compound & space group & system & method & result & lab value \\
\hline
WMoO4 & Cm & sheet, 2 layers & r2SCAN+rVV10 & electron affinity 5.7 eV & - \\
Co2GaAl2 & P3m1 & - & DFT-PBEsol & volume 13 Å³ per atom & - \\
Tl$_6$TaNbSe$_8$ & P$\bar{4}$3m & - & MACE-MPA-0 (machine-learned potential) & bulk modulus 22 GPa & - \\
InAlO3 & Cc & (010) surface, 12.3 Å film & DFT-PBE & surface energy 1.1 J/m² & - \\
molybdomenite (lead selenite) & - & - & DFT-PBEsol & density 7.104 g/cm³; mean distance to the nearest neighbour 1.877 Å; lattice constant a 4.487 Å; lattice constant b 5.539 Å; lattice constant c 6.560 Å; β of the conventional cell 106.6 ° & density = 7.07 g/cm³ (molybdomenite, monoclinic, directly measured density), a = 4.544, b = 5.514, c = 6.634 Å (single crystal, single-crystal X-ray diffraction, on the paper's own axes) \\
HfTiN$_2$ & P$\bar{6}$m2 & neutral vacancy on the nitrogen sublattice, 36-atom cell & DFT (LDA) & density of states within about 0.4 eV of the Fermi level 0.311 states/eV per atom & - \\
Cr2SiO4 & Fdd2 & - & DFT-PBE & lattice constant a 5.748 Å; lattice constant b 11.07 Å; lattice constant c 9.939 Å & - \\
SnPbSeTe & P4/nmm & (100) surface plane, 8.8 Å film & DFT (LDA) & ionization energy 4.6 eV & - \\